We ran EV93 on substitutional N on the O site in CrGaB2O6 (#148) (1/24 substitution) and found that its calculated gap between the highest occupied and lowest unoccupied levels is 0.798 eV.

When a neutral H monovacancy (10-fold site) in a sheet of LuH2Br (32 atoms per supercell) is calculated with HSE12, the E_vac − EF is 3.86 eV.

Experiment gives undoped GaSb (F-43m) a band gap of 0.8 eV (80 K, optical absorption edge). When substitutional Mn on the Ga site in gallium antimonide (GaSb) (1/16 substitution) is calculated with HSE06, the calculated largest energy gap near the Fermi level is 0.594 eV, the calculated gap between the highest occupied and lowest unoccupied levels is 0.000 eV and the maximum site-projected spin moment is 4.324 Bohr magnetons.

We ran PBEsol+DMFT on Mg3Ni4P4 (#12) and found that its largest long-lived d-shell local moment in the paramagnetic state is 0.058 Bohr magnetons and its largest instantaneous d-electron local moment is 0.963 Bohr magnetons.

When a neutral Hf monovacancy in HfNi3Ge2 (#194) (36 atoms per supercell) is calculated with r²SCAN+rVV10, the electronic DOS in a window of about ±0.4 eV centered on the Fermi energy is 0.570 states/eV per atom.

Experimentally, undoped BaZrO3 (cubic perovskite, Pm-3m) has a band gap of 4.74 eV (UV-visible transmittance). We ran r²SCAN+rVV10 on substitutional Re on the Zr site in BZO (BaZrO3) (#140) (1/6 substitution) and found that its calculated largest energy gap near the Fermi level is 0.902 eV and its calculated gap between the highest occupied and lowest unoccupied levels is 0.549 eV.

We ran r²SCAN+D3(BJ) on the (11-20) face of WAlN2 (#156) (7.5 Å thick) and found that its E_surf is 2.08 J m-2.

We ran GFN1-xTB (tight binding) on Ti8Al2C3N3 (P-3m1) and found that its elastic constant C11 is 325.8 GPa, its elastic constant C12 is 124.3 GPa, its elastic constant C13 is 117.0 GPa, its elastic constant C33 is -18.69 GPa and its elastic constant C44 is 101.7 GPa.

We ran AM05 on a neutral Sn vacancy in Ag6SnSb (P4/mmm) (32-atom cell, from the pure elements) (remark: doubtful: it includes the strain energy of another functional's geometry) and found that its E_form is 1.47 eV.

When a neutral O monovacancy (next to 2 Hf) in SrSnHf2O6 (#146) (30-atom cell, chemical potentials of the pure elements) is calculated with PBEsol, the E_form is 6.09 eV.

We ran r2SCAN on the (100) face of Cs3ReO4 (#121) (6.7 Å thick) and found that its electron affinity (EA) is 1.21 eV.

We ran LDA on ordered GeS0.25Se0.75 (#11) (remark: doubtful) and found that its me* is 0.27 m_0.

When Mn substituting for W (next to 6 Mo and 2 W) in W2Mo (C2/m) (1 in 16) is calculated with r2SCAN, the length of lattice vector a is 4.464 Å, the b is 13.39 Å, the c is 3.157 Å, the average distance from the impurity site to the 8 nearest atoms is 2.740 Å and the volume change per atom is -0.592 %.

We ran SCAN+rVV10 on Ba2Mg6Ge3 (P-62m) and found that its optical reflectivity at a wavelength of 589 nm is 52.29 %, its index of refraction at 589 nm is 4.037, its k (589 nm) is 2.912, its index of refraction at 193 nm is 0.620 and its k (193 nm) is 1.677.

When IrCo (#187) is calculated with PBEsol+SOC, the calculated band gap is 0.00 eV.

We ran rMS-RPBEl on substitutional P on the Se site (site 1 of 5) in TaW3Se5Te3 (#156) (1/15 substitution) (remark: doubtful: it includes the strain energy of another functional's geometry) and found that its energy of substitution is 1.08 eV.

When the (100) face of Hf2WTiO8 (#35) (10.0 Å thick) is calculated with HSE06, the net magnetization is 0.17 μB per atom.

We ran PBEsol on the (100) surface of MgAg2SiTe4 (I-42m) (15.7 Å film) and found that its ionization potential is 5.47 eV.

We ran MACE-MPA-0 (machine-learned potential) on the (010) face of Au3Sn2 (#43) (7.0 Å thick) and found that its E_surf is 0.41 J m-2.

When substitutional In on the Mg site in BaMgPdZn (#160) (1/8 substitution) is calculated with r2SCAN, the length of lattice vector a is 4.643 Å, the c is 17.08 Å, the average distance from the impurity site to the 6 nearest atoms is 2.748 Å and the volume change per atom is 0.293 %.

When the (100) face of La3Cu (#44) (3.6 Å thick) is calculated with r²SCAN+SOC (remark: doubtful: it includes the strain energy of another functional's geometry), the E_surf is 0.94 J m-2.

We ran rMS-RPBEl on a (101) film of FeAu4 (about 8 Å thick ({551} on the underlying cubic axes)) and found that its net magnetization is 0.65 μB per atom.

We ran N12 on the (100) face of YCuBi2 (#129) (9.0 Å thick) and found that its electronic DOS in a window of about ±0.2 eV centered on the Fermi energy is 0.460 states/eV per atom.

When the (100) surface of Zr2TiN2 (C2/m) (9.2 Å film) is calculated with HSE06, the E_vac − EF is 2.67 eV.